First-principles data

Crystal & Space group & Case & Method & Remark & Result & lab value \\
\hline
HfTiTa6Si4 & Amm2 & - & DFT-r2SCAN & - & mean bond length at the Ti site for 15-fold coordination 3.013 Å & - \\
potassium mercury indium bromide (KHgInBr$_{6}$) & P312 & - & DFT-r2SCAN & - & mean atomic volume 35.1 Å^3/atom & - \\
Rh-Ga compound Rh$_{7}$Ga & Fm-3m & uniaxial [001] strain of +2.4% & DFT-r2SCAN & - & density of electronic states g(E) within roughly 0.2 eV on either side of the Fermi level 1.030 states/eV per atom; E(ε) − E(0) 6.326 meV/atom; longitudinal stress in uniaxial tension (+) or compression (−) 6.074 GPa & - \\
Pb$_{3}$Se$_{2}$Sn$_{2}$Te$_{3}$ & R3m & - & SevenNet-l3i5 (machine-learned potential) & - & formation energy per atom -0.42 eV per atom & - \\
Ba-Sr-Ga-Sn compound BaSrGa$_{2}$Sn$_{2}$ & P4mm & - & DFT-HSE06 & - & computed electronic band gap 0.00 eV & - \\
scandium titanium nitride (ScTi$_{3}$N$_{4}$) & Cmmm & - & OFR2 & - & density of electronic states g(E) within roughly 0.2 eV on either side of the Fermi level 0.387 states/eV per atom & - \\
CdHgC4N4S4 & I-4 & - & DFT-PBEsol & - & maximum zone-centre phonon frequency ω$_{max}$ of the modelled cell 2163 cm⁻¹ & - \\
germanium(II) sulfide & P3m1 & ε$_{biax}$ = +2% in the (0001) plane, all other strains zero & r2SCAN+rVV10 & - & mean nearest-neighbour (NN) spacing 2.435 Å; shortest Ge nearest-neighbour distance 2.435 Å; longest Ge–neighbour distance in the first coordination sphere 2.435 Å & - \\
MgCd5Te6 & R3 & - & DFT-r2SCAN & - & mean atomic volume 35.0 Å^3/atom & - \\
BaPtAs2 & P2/m & - & DFT-PBEsol & - & density of electronic states g(E) within roughly 0.2 eV on either side of the Fermi level 0.128 states/eV per atom; Voigt–Reuss–Hill shear modulus 30.62 GPa; Hill Young's modulus E$_{H}$ 79.02 GPa; isotropically averaged Drude plasma energy 2.466 eV; (ρλ)_avg over directions 58.37 10⁻¹⁶ Ω m²; isotropic Poisson ratio (VRH) 0.290 & - \\
AsIMgSr & R-3m & - & rVV10 & - & formation energy per atom -1.36 eV per atom & - \\
Pb2CdSTe2 & P-3m1 & - & DFT-PBEsol & doubtful: the gap is so narrow that the bands may be inverted & m$_{e}$* 0.19 mₑ & - \\
Sc-Ir-Fe-Ga compound ScIrFeGa & F-43m & - & DFT-HSE06 & - & density of electronic states g(E) within roughly 0.2 eV on either side of the Fermi level 1.009 states/eV per atom; spin polarization ratio near the Fermi energy -61.78 %; maximum site-projected spin moment 3.073 Bohr magnetons & - \\
GaIn$_{3}$P$_{3}$Sb & R3m & uniaxial [1-100] strain of +3% & PBE0 & - & computed E$_{g}$^dir 1.153 eV; E(ε) − E(0) 7.084 meV/atom; longitudinal stress in uniaxial tension (+) or compression (−) 2.889 GPa & - \\
barium strontium platinum oxide (BaSrPt$_{2}$O$_{6}$) & Amm2 & - & DFT-PBEsol & doubtful & mean electronic dielectric constant ε$_{∞}$ 8.129; mean long-wavelength refractive index 2.851 & - \\
anti-rutile dititanium nitride & - & uniaxial [110] strain of -0.75% & GFN1-xTB (tight binding) & - & E(ε) − E(0) 0.170 meV/atom; longitudinal stress in uniaxial tension (+) or compression (−) -0.630 GPa & - \\
chalcopyrite cadmium germanium diphosphide & I-42d & (001) plane strained biaxially by -1% & SCAN+rVV10 & - & mean atomic volume 22.0 Å^3/atom & unstrained CdGeP2 (I-42d): volume = 22.15 Å³/atom (diffraction) \\
AlAs$_{3}$In$_{3}$Sb & R3m & - & DFT-PBEsol & without LO-TO splitting & maximum zone-center phonon frequency (no LO-TO splitting) 309 cm⁻¹ & - \\
chalcopyrite CuInS2 & I-42d & -1.5% biaxial strain in the (001) plane & SOGGA & doubtful: the gap is so narrow that the bands may be crossed or inverted & computed electronic band gap 0.04 eV & unstrained CuInS2 (I-42d): band gap = 1.53 eV (bulk) \\
Al$_{2}$GaN$_{2}$P & Cm & (100) plane strained biaxially by -1.2% & MS0 & - & E(ε) − E(0) 3.743 meV/atom; direction-averaged in-plane stress σ$_{ip}$ (positive for tension) -3.579 GPa & - \\
strontium barium titanium nitride (SrBaTi$_{2}$N$_{4}$) & P4mm & - & DFT-PBEsol & - & min. optical phonon freq. at Γ (imag. as negative) 95.01 cm⁻¹ & - \\
MgZr3Cu2NiAl2 & Amm2 & - & DFT-HSE06 & - & density of electronic states g(E) within roughly 0.2 eV on either side of the Fermi level 0.331 states/eV per atom & - \\
Ta3Pd & Pm-3n & - & DFT-HSE06 & doubtful: it includes the strain energy of another functional's geometry & formation energy per atom -0.21 eV per atom & - \\
CaMg2N2 & P-3m1 & -2.25% uniaxial strain along [0001] & DD-RSH-CAM & - & computed E$_{g}$^dir 3.666 eV & unstrained CaMg2N2 (trigonal P-3m1): band gap = 3.2 eV (powder, 300 K, diffuse reflectance) \\